SnGa<sub>6</sub>Pd<sub>8</sub>Ge (R3, No. 146), +1% biaxial strain in the (0001) plane | PET-OMAD-S (machine-learned potential) | cell volume per atom 15 Å³ per atom
FeS (P-6m2, No. 187) | r2SCAN meta-GGA (remark: not the ground state) | mean density of states in a window of roughly ±0.2 eV centred on E<sub>F</sub> 0.417 states/eV per atom | avg. Fermi velocity v<sub>F</sub> 2.514 10⁵ m/s | spin polarisation in the vicinity of the Fermi level -12.69 % | largest single-site spin moment (m<sub>max</sub>) 3.500 Bohr magnetons [experimental value: FeS (hexagonal): ordered moment = 4 μB (for Fe, neutron diffraction)]
ZnO (Pm-3m, No. 221) | r2SCAN meta-GGA | cell volume per atom 9 Å³ per atom [experimental value: ZnO (P63mc): volume = 11.90 Å³/atom (298 K, diffraction)]
O3-NiNaO<sub>2</sub> (R-3m, No. 166) | DFT (PBEsol) | computed band gap 0.0 eV
SrBaO<sub>4</sub> (C2/m, No. 12), at 8 GPa | HSE06 hybrid DFT | computed direct band gap 4.152 eV | median ħω of optical transitions 11.92 eV
PbRhHfLi (F-43m, No. 216) | PET-OMat-S (machine-learned potential) (remark: without LO-TO splitting) | highest phonon wavenumber at q = 0 (without LO–TO splitting) 354 cm⁻¹
TiNi (P31m, No. 157) | DFT (PBEsol) | mean density of states in a window of roughly ±0.4 eV centred on E<sub>F</sub> 1.171 states/eV per atom | largest single-site spin moment (m<sub>max</sub>) 0.002 Bohr magnetons
VNbCaO<sub>6</sub> (Cm, No. 8) | DFT (PBEsol) (remark: doubtful) | electron band mass 2.49 mₑ
Pd<sub>3</sub>Si<sub>4</sub> (R-3m, No. 166), +1.2% biaxial strain in the (0001) plane | PET-MAD-S 1.6 (machine-learned potential) | strain-induced change in total energy 2.716 meV/atom | ⟨σ<sub>∥</sub>⟩ (tension positive) 2.216 GPa
wurtzite CuH, +1.2% biaxial strain in the (0001) plane | DFT-LDA | computed band gap 0.5 eV
ZnHg<sub>2</sub>La (Fm-3m, No. 225) | DFT (PBEsol) | minimum optical phonon frequency ω<sub>min</sub> at the Γ point (imaginary modes negative) 71.59 cm⁻¹
Ag<sub>3</sub>P<sub>11</sub> (Cm, No. 8), +2% biaxial strain in the (100) plane, other dimensions held | DFT (PBEsol) | median ħω of optical transitions 3.533 eV | strain-induced change in total energy 6.603 meV/atom | ⟨σ<sub>∥</sub>⟩ (tension positive) 2.635 GPa
ZnPb<sub>2</sub>O<sub>2</sub>Cl<sub>2</sub> (C2/m, No. 12), +3% biaxial strain in the (001) plane | HSE06 hybrid DFT | computed direct band gap 3.485 eV
MnGeSe<sub>4</sub> (P2/m, No. 10), spins alternating (001) planes | HSE06 hybrid DFT | computed band gap 0.0 eV
Au4Sn3Sb (I4/mmm) | r2SCAN meta-GGA | a-axis length 5.695 Å | lattice parameter c 11.39 Å | calculated density 11.38 g cm⁻³ | average nearest-neighbor distance 2.837 Å
C<sub>2</sub>H<sub>12</sub>F<sub>6</sub>N<sub>6</sub>Ti (C2/m, No. 12), at 8 GPa | rVV10 | computed direct band gap 2.371 eV